Calculated properties

* monoclinic Te6TiZr2 in C2/m: rVV10 (remark: without LO-TO splitting) highest Γ-point phonon frequency 224 cm^-1
* trigonal Se3TeVW in P3m1: DFT (LDA) ΔE_f -0.54 eV atom⁻¹
* PbGe4S2Se3 in R3m: DFT (r2SCAN) ΔE_f -0.25 eV atom⁻¹
* InAlN2 in P3m1: DFT-PBEsol directional harmonic mean hole mass ⟨1/m_h*⟩⁻¹ 0.399 m₀, isotropic shear modulus μ (Hill approximation) 75.63 GPa, Young's modulus (Voigt–Reuss–Hill average) 196.4 GPa, C11 263.4 GPa, C12 110.2 GPa
* tetragonal AlScZr in I4mm: AM05 atomic volume 20.4 A^3/atom
* Hf3S4Se2 in P3m1: MACE-MPA-0+D3(BJ) (machine-learned potential) atomic volume 22.3 A^3/atom
* cubic Co2Si in Fm-3m: SCAN ΔE_f -0.10 eV atom⁻¹ [observed: Co2Si (Pnma): formation enthalpy = -115 kJ/mol, or -0.399 eV/atom (298 K)]
* monoclinic Cd2O3Zn in Cc: r2SCAN+D4 atomic volume 14.5 A^3/atom
* monoclinic AuLa2Zn in Pm: hybrid DFT (HSE06) near-Fermi-level density of states (DOS, window half-width ≈ 0.2 eV) 0.663 states/eV per atom, average electron speed at the Fermi level 3.371 10⁵ m/s
* tetragonal CoNi2RuSi8 in P4/mmm: BLYP near-Fermi-level density of states (DOS, window half-width ≈ 0.4 eV) 0.361 states/eV per atom
* tetragonal SSeZn2 in P-4m2: DFT-PBEsol static relative permittivity 9.7
* tetragonal Al3Cr in I4/mmm: PET-OMat-S (machine-learned potential) (remark: not the ground state) lowest q = 0 optical phonon frequency ν_opt (minus sign if imaginary) 227.4 cm^-1
* tetragonal AlCu2ScSe4 in I-42m, under biaxial strain of +1% in the (001) plane: PET-MAD-S 1.6 (machine-learned potential) strain energy 0.862 meV atom⁻¹, average in-plane normal stress (+ tensile, − compressive) 0.601 GPa
* SrLa2Hg3 in P4/mmm: DFT (r2SCAN) ΔE_f -0.59 eV atom⁻¹
* Cr3Si-type AlMo3: hybrid DFT (HSE06) atomic volume 14.9 A^3/atom
* cubic AgSr in Pm-3m: DFT-PBEsol near-Fermi-level density of states (DOS, window half-width ≈ 0.2 eV) 0.787 states/eV per atom, average electron speed at the Fermi level 6.124 10⁵ m/s, orientationally averaged unscreened plasma frequency 5.775 eV, bulk resistivity × MFP, directional mean 10.62 10⁻¹⁶ Ω m²
* cubic HfIrRhSn in F-43m: DFT-PBEsol (remark: without LO-TO splitting) highest Γ-point phonon frequency 163 cm^-1
* hexagonal O2RbSc in P63/mmc, +1% strain applied along the [1-100] axis: hybrid DFT (HSE06) atomic volume 14.7 A^3/atom [observed: unstrained O2RbSc (P63/mmc): volume = 14.63 Å³/atom (diffraction)]
* orthorhombic Au2HfRb2S4 in C222: hybrid DFT (HSE06) ρ 5.875 g/cm³, mean nearest-neighbour (NN) spacing 2.687 angstrom, a-axis lattice constant 6.038 angstrom, unit cell dimension b 13.55 angstrom, c-axis length 6.021 angstrom, average distance from the Au site to its 4 nearest neighbors 2.570 angstrom
* monoclinic As4CaLaMg4 in C2/m: optPBE-vdW ΔE_f -0.98 eV atom⁻¹
* trigonal CMoN5Nb5 in P3m1: rev-vdW-DF2 calculated band-gap energy 0.00 eV
* Ra2LaAsO6 in Fm-3m: DFT (r2SCAN) atomic volume 15.3 A^3/atom
* monoclinic BaNbO6Ta in Cm, +1.5% strain applied along the [001] axis: DFT (r2SCAN) first-shell Ba bond distance (max.) 2.740 angstrom, average strain perpendicular to the loading direction -0.234 %
* Ruddlesden-Popper Ba2SnO4 in I4/mmm, -1.6% biaxial strain in the (001) plane: hybrid DFT (HSE06) calculated direct gap E_g,dir 4.841 eV
* monoclinic Li2O4Rb2Sn in C2/m: SCAN (remark: doubtful: it includes the strain energy of another functional's geometry) ΔE_f -1.90 eV atom⁻¹
* rhombohedral BiMg2O6Y in R3: HISS electron effective mass 0.58 m₀
* rhombohedral Au2In2SbSn in R3m: rev-vdW-DF2 calculated band-gap energy 0.00 eV
* cubic MoO4Sn in P213: DFT (r2SCAN) atomic volume 16.4 A^3/atom
* rhombohedral Cd8S3Se5 in R3m: PET-OMat-S+D3(BJ) (machine-learned potential) average lattice thermal conductivity at 300 K 4.894 W/mK, κ_ph(300 K) perpendicular to the c axis 5.060 W/mK, κ_ph ∥ c at 300 K 4.563 W/mK, average lattice thermal conductivity of the isotopically pure crystal at 300 K 5.004 W/mK
* LaYInGa in P4mm: DFT-PBEsol intrinsic resistivity at 300 K 50.5 μΩ cm
* trigonal Al2N6Sc3Y in P-3m1: DFT (r2SCAN) ρ 4.593 g/cm³, mean nearest-neighbour (NN) spacing 2.193 angstrom, a-axis lattice constant 3.140 angstrom, c-axis length 15.31 angstrom, average distance from the Y site to its 6 nearest neighbors 2.341 angstrom
* TiNiSi4 in R-3m, +0.75% uniaxial strain along [11-20]: DFT-PBEsol near-Fermi-level density of states (DOS, window half-width ≈ 0.2 eV) 0.354 states/eV per atom, strain energy 0.407 meV atom⁻¹, axial stress under uniaxial loading (tensile positive) 1.163 GPa